Computed values

Bi2VSbO8 (I-4) (at 20 GPa) was studied in HSE06 hybrid DFT, where its computed band-gap energy equals 3.17 eV.

Au2AgZn (P4/mmm) was studied in HSE03, where its computed band-gap energy equals 0.00 eV.

InAlP2 (P-4m2) was studied in GW (G0W0@r2SCAN), where its computed band-gap energy equals 2.37 eV. Experimentally, Al0.5In0.5P (alloy, F-43m) has a smallest direct gap of 2.69 eV (film, 5 K).

SnSiC (P-3m1) (on the lattice of GeSiC) was studied in DFT (PBEsol), where its computed band-gap energy equals 0.00 eV.

Rh2NiSb (I4/mmm) was studied in HISS, where its computed band-gap energy equals 0.00 eV.

Within r2SCAN meta-GGA, MgPtIn (F-43m) is found to have a computed band-gap energy of 0.00 eV.

Al2B3N5 (I-4m2) ((100)-plane biaxial strain: -2%) was studied in DFT (PBEsol), where its computed band-gap energy equals 2.19 eV.

LuPd2Ag (P4/mmm) was studied in LDA (VWN), where its computed band-gap energy equals 0.00 eV.

wurtsalt ZnZrN2 (P3m1) (at 5 GPa) was studied in CAM-B3LYP, where its computed band-gap energy equals 6.15 eV.

KHI2 (C2/c) was studied in DD-r2SCANH, where its computed band-gap energy equals 6.04 eV.

CaGeF6 (R-3) was studied in PBE0, where its computed band-gap energy equals 9.76 eV.

Y3Ga5O4 (C2) was studied in HSE06 hybrid DFT, where its computed band-gap energy equals 0.00 eV.

Within WC, GaBP2 (P-4m2) ([001] axis strained uniaxially by -1%) is found to have a computed band-gap energy of 0.27 eV.

LaYRu2Co2B4 (C222) (+1.5% strain along the [100] axis, no transverse cell relaxation) was studied in DFT (PBEsol), where its computed band-gap energy equals 0.00 eV.

Ca2Hg2SiGe (P-6m2) was studied in MS0, where its computed band-gap energy equals 0.00 eV.

Within HSE06 hybrid DFT, Si3Ge7 (R3m) is found to have a computed band-gap energy of 0.89 eV.

NaCl-type YSb was studied in DFT-LDA, where its computed band-gap energy equals 0.00 eV.

Mo2Fe (P-3m1) (at 2.5 GPa) was studied in DFT (PBEsol), where its computed band-gap energy equals 0.00 eV.

Li2O (Fm-3m) ([001] axis strained uniaxially by +4.5%) was studied in PBEsol+D3(BJ), where its computed band-gap energy equals 4.80 eV. When unstrained Li2O (Fm-3m) is measured, the optical gap is 6.6 eV (optical absorption).

Within HSE06 hybrid DFT, ScIrRhGa (F-43m) (on the lattice of ScIrCoGa) is found to have a computed band-gap energy of 0.00 eV.

Within DD-PBE0, CaMgSe2 (R-3m) is found to have a computed band-gap energy of 3.45 eV.

Ti2CoAl3 (P4/mmm) was studied in SOGGA, where its computed band-gap energy equals 0.00 eV.

HfSnO4 (C2/c) (+0.75% biaxial strain in the (100) plane) was studied in r2SCAN+SOC, where its computed band-gap energy equals 3.78 eV.

Within HISS, MgZnPb2As4 (I-4) (constrained to the MgZnSn2As4 lattice) is found to have a computed band-gap energy of 0.60 eV.

Within DFT (PBEsol), MgZrRhCu (F-43m) is found to have a computed band-gap energy of 0.00 eV.

Within r2SCANh, AgBSe2 (I-42d) is found to have a computed band-gap energy of 2.69 eV.

Within HSE06 hybrid DFT, Zn2SnTe2Se2 (P2) (at 2 GPa) is found to have a computed band-gap energy of 0.58 eV.

Within r2SCAN-L, NaIBr6 (R-3) is found to have a computed band-gap energy of 1.69 eV.

delta-Al3Ni2 (P-3m1) (+2.25% [0001]/[11-20] shear strain) was studied in r2SCAN meta-GGA, where its computed band-gap energy equals 0.00 eV.

Within HSE06 hybrid DFT, In3Al2P3Sb2 (R3m) (+2.25% [11-20]/[0001] shear strain) is found to have a computed band-gap energy of 0.23 eV.

Within DFT-LDA, Ba2La2O2SeS2 (C2/m) is found to have a computed band-gap energy of 1.99 eV.

Within HISS, NbVBr6 (I4/mmm) (remark: doubtful) is found to have a computed band-gap energy of 1.93 eV.